Simulation summary

Task: estimate the PBEsol result for wurtzite AlP (P6₃mc) (+3% axial strain in the [11̄00] direction).
Answer: calculated energy band gap 1.56 eV
Experimentally, unstrained AlP (zincblende, F-43m) has a band gap of 2.42 eV (300 K, indirect).

Q: What does PET-MAD-S 1.6 (machine-learned potential) give for SiGe (P3m1) (remark: without LO-TO splitting)?
A: The highest-frequency Γ mode without LO–TO splitting is 482 1/cm.
Experiment gives Si0.5Ge0.5 (diamond-type random alloy, Fd-3m) a highest zone-centre phonon of 490 cm⁻¹ (film, 300 K, Raman scattering).

Task: estimate the PBE result for B₃NP₂ (P3m1) (-0.75% axial strain in the [112̄0] direction).
Answer: hole effective mass (harmonic mean over directions) 0.348 m₀, E(ε) − E(0) 0.560 meV per atom and uniaxial tensile stress (negative in compression) -2.343 GPa

Q: What does PBEsol give for InGa5Al2N8 (I-4m2) (-0.5% biaxial strain in the (001) plane)?
A: The hole effective mass (harmonic mean over directions) is 0.458 m₀, the E(ε) − E(0) is 0.478 meV per atom and the average in-plane stress (tensile positive) is -1.227 GPa.